Crystal, Space group, System, Functional, Remark, Result, measured
MgPd5Cu2, "I4/mmm, #139", -, r2SCAN meta-GGA, -, electronic density of states near the Fermi level (within about 0.2 eV) 0.837 states/eV per atom; G_H 47.06 GPa; Hill-averaged Young's modulus 128.3 GPa; elastic constant C11 196.9 GPa; elastic constant C12 127.2 GPa; elastic constant C13 144.7 GPa, -
Y2TaCo2, "Immm, #71", +3% (001) biaxial strain, DFT (PBEsol), -, electronic density of states near the Fermi level (within about 0.2 eV) 0.913 states/eV per atom; strain-induced change in total energy 21.29 meV per atom; mean in-plane stress σ_∥ (positive = tensile) 5.780 GPa, -
CuBi, Pmma, -, rev-vdW-DF2, -, electronic density of states near the Fermi level (within about 0.2 eV) 0.352 states/eV per atom, -
Ta6V2Pd, "Immm, #71", +1.5% [010] uniaxial strain, r2SCAN+SOC, -, electronic density of states near the Fermi level (within about 0.2 eV) 0.887 states/eV per atom, -
Nb2S3Te, -, "freestanding sheet, uniaxial strain of -1.6% parallel to the shortest primitive vector", DFT (PBEsol), -, electronic density of states near the Fermi level (within about 0.2 eV) 0.762 states/eV per atom; strain-induced change in total energy 2.112 meV per atom; 2D uniaxial stress σ (positive in tension) -1.274 N/m, -
Ta4CoRh, "F-43m, #216", -, MS-B86bl, not the ground state; doubtful, electronic density of states near the Fermi level (within about 0.2 eV) 0.558 states/eV per atom, -
PdNiPtSi2, "Pmc21, #26", +1.2% (100) biaxial strain, HSE12s+SOC, -, electronic density of states near the Fermi level (within about 0.2 eV) 0.123 states/eV per atom, -
FeNiP, "P-62m, #189", lattice fixed to that of FeNiAs, TPSS, -, electronic density of states near the Fermi level (within about 0.2 eV) 0.885 states/eV per atom; spin polarisation near the Fermi level -35.64 %; maximum atom-resolved spin moment 2.243 μB, -
Hf2N, I41/amd, +0.8% uniaxial strain along [110], r2SCAN meta-GGA, -, electronic density of states near the Fermi level (within about 0.2 eV) 0.407 states/eV per atom; strain-induced change in total energy 0.675 meV per atom; uniaxial tensile stress (negative in compression) 1.821 GPa, -
Sc2CoSn, P4/mmm, -, MGGAC, -, electronic density of states near the Fermi level (within about 0.2 eV) 0.459 states/eV per atom; mean magnitude of the group velocity on the Fermi surface 4.718 10⁵ m/s; spin polarisation near the Fermi level 5.64 %, -
Cr2GaN, R3m, -, OFR2, -, electronic density of states near the Fermi level (within about 0.2 eV) 0.735 states/eV per atom; mean magnitude of the group velocity on the Fermi surface 2.130 10⁵ m/s; spin polarisation near the Fermi level 29.30 %; maximum atom-resolved spin moment 2.286 μB, "Cr2GaN (P63/mmc): ordered moment 1.56 μB (for Cr, 6 K, neutron powder diffraction)"
Nb2RuCo3Si4, "P-4m2, #115", pressure: 15 GPa, LDA (VWN), -, electronic density of states near the Fermi level (within about 0.2 eV) 0.435 states/eV per atom, -